{"compound": "Cu2FeAlTe4(114) slab", "space_group": "P-4m2, #115", "method": "r2SCAN", "specific surface energy [J/m2]": 0.38}
{"compound": "FeO(OH)·H2O", "space_group": "P2_1/c, #14", "method": "r2SCAN+U+rVV10", "bulk elastic modulus [GPa]": 100}
{"compound": "MgIrAs2Se6", "space_group": "P2_1, #4", "method": "r2SCAN+rVV10", "atomic volume [Å³ per atom]": 21.5}
{"compound": "MnAuNbS4", "space_group": "P3m1, #156", "method": "HSE06+D3", "atomic volume [Å³ per atom]": 17.8}
{"compound": "L12 Mn3Sb", "space_group": "Pm-3m, #221", "system": "double counting: fixed, kelvin: 600", "method": "PBEsol+DMFT at 600 K with a fixed double counting", "DMFT magnetic-ion character of the band-edge states (lesser of the two edge values, 0 if there is no gap or a broad band defines it) [%]": 0.00, "average long-lived magnetic moment of the Mn atoms from DMFT [μB]": 3.40}
{"compound": "CuAgC", "space_group": "P3, #143", "method": "r2SCAN", "density ρ [g/cm³]": 7.85, "energy relative to the most stable decomposition products [meV per atom]": 57, "cohesive energy [eV atom⁻¹]": 4.74, "DOS(EF) [per eV per atom]": 0.18}
{"compound": "RuNb2O6", "space_group": "R3, #146", "method": "r2SCAN", "atomic volume [Å³ per atom]": 11.7}
{"compound": "alpha-quartz SiO2", "space_group": "P3221", "method": "HSE06", "calculated Eg [eV]": 7.78, "measured": "band gap 8.6 eV (XPS valence edge plus core-level electron energy loss onset)"}
{"compound": "YMnO2(BO3)", "space_group": "P2_12_12_1, #19", "method": "r2SCAN+U", "density ρ [g/cm³]": 4.65, "energy relative to the most stable decomposition products [meV per atom]": 57}
{"compound": "In3GaO6", "space_group": "Ia-3, #206", "method": "r2SCAN", "rigidity modulus [GPa]": 72, "E-modulus [GPa]": 190}
{"compound": "Fe2SeS2", "space_group": "Pmmn, #59", "method": "r2SCAN+rVV10", "maximum local moment m_max [μB]": 3.19, "volume magnetization μ0M [T]": 0.00, "energy change from FM to the most stable non-FM ordering [meV per magnetic atom]": -474}
{"compound": "Hf2V2C3", "space_group": "C2/m, #12", "method": "r2SCAN", "density ρ [g/cm³]": 9.73, "energy relative to the most stable decomposition products [meV per atom]": 25, "cohesive energy [eV atom⁻¹]": 7.26, "DOS(EF) [per eV per atom]": 0.37}
{"compound": "Rb2GeF6", "space_group": "Cc", "method": "DD-RSH-CAM with spin-orbit coupling", "calculated Eg [eV]": 10.30}
{"compound": "In3AsS3", "space_group": "Cm", "method": "r2SCAN+rVV10", "net spin moment [Bohr magnetons per atom]": 0.00}
{"compound": "Cr2Ti3SiO10", "space_group": "C2, #5", "method": "r2SCAN+U", "maximum altermagnetic splitting ΔE_max [eV]": 0.39, "average AM spin splitting [eV]": 0.126, "energy by which the lowest altermagnetic ordering is favored over its best non-AM competitor [meV per magnetic atom]": 4.3}
{"compound": "Ta6BiSb", "space_group": "Pm-3, #200", "method": "r2SCAN", "rigidity modulus [GPa]": 80, "E-modulus [GPa]": 211}